According to r²SCAN, K2Cu2ThS4 [C2/m] has a theoretical band gap of 1.30 eV. In experiments on it, the band gap is 2.17 eV (optical measurement).
According to HSE, 4H-zinc(II) sulfide has a theoretical smallest direct gap of 3.32 eV, a calculated density of 4.05 g/cm3 and a formation energy with respect to competing phases of -603 meV atom⁻¹. Experiment gives ZnS (P63mc) a band gap of 3.85 eV (4H). Experiment gives ZnS (phase not stated) a density of 4.08 g/cm³.
At the r²SCAN level, beta-lithium orthoarsenate shows a lattice thermal conductivity along the most conductive direction at room temperature (BTE, r2SCAN) of 19.02 W/(m K).
According to vdW-DF3-opt2, ZrGeTe4 [Cmc21] has a calculated density of 6.36 g/cm3 and a formation energy with respect to competing phases of -3 meV atom⁻¹.